Simulation summary

r²SCANh predicts that ordered BeSn0.875Ge0.125As2 (I-4, no. 82) has a volume per atom of 21.8 Å3/atom.
DFT-r2SCAN gives O3PbTc (Imma, no. 74) a volume per atom of 12.6 Å3/atom.
DFT-r2SCAN predicts that O6VY3 (R-3, no. 148) has a volume per atom of 13.6 Å3/atom.
r²SCAN+rVV10 predicts that O2Sc2Sn (I4/mmm, no. 139) has a volume per atom of 16.9 Å3/atom.
r²SCAN+U gives Mo8O32SnZr7 (I-4, no. 82) a volume per atom of 10.6 Å3/atom.
DFT-r2SCAN gives TiZn4 (R-3m, no. 166) a volume per atom of 14.7 Å3/atom.
DFT-r2SCAN gives Zr6O2N (P-31m) a volume per atom of 16.2 Å3/atom.
DFT-PBEsol gives Ru3Si2Y (P6/mmm, no. 191) a volume per atom of 15.7 Å3/atom.
DFT-r2SCAN predicts that Cs8Mg4CrO4(SeO4)7·24H2O (P1, no. 1) has a volume per atom of 12.3 Å3/atom.
DFT-r2SCAN gives CoOsV (P63/mmc, no. 194) a volume per atom of 12.3 Å3/atom.
HSE06+D3 predicts that Sn9(SCN)7NSF8 (Cm) (no spin) has a volume per atom of 19.8 Å3/atom.
DFT-r2SCAN predicts that B2 ZrCo (Pm-3m) has a volume per atom of 16.5 Å3/atom. Measurements on it find a volume of 16.29 Å³/atom (diffraction).
DFT-r2SCAN gives La2MgSi2 (P4/mbm) a volume per atom of 25.5 Å3/atom.
r²SCAN+U predicts that ludwigite-type BGaNi2O5 has a volume per atom of 9.4 Å3/atom. When it is measured, the volume is 9.27 Å³/atom (diffraction).
DFT-r2SCAN predicts that Pt5Si2Sr (Immm, no. 71) has a volume per atom of 17.1 Å3/atom.
r²SCAN+rVV10 predicts that AlTe8V4 (C2/m, no. 12) has a volume per atom of 25.3 Å3/atom.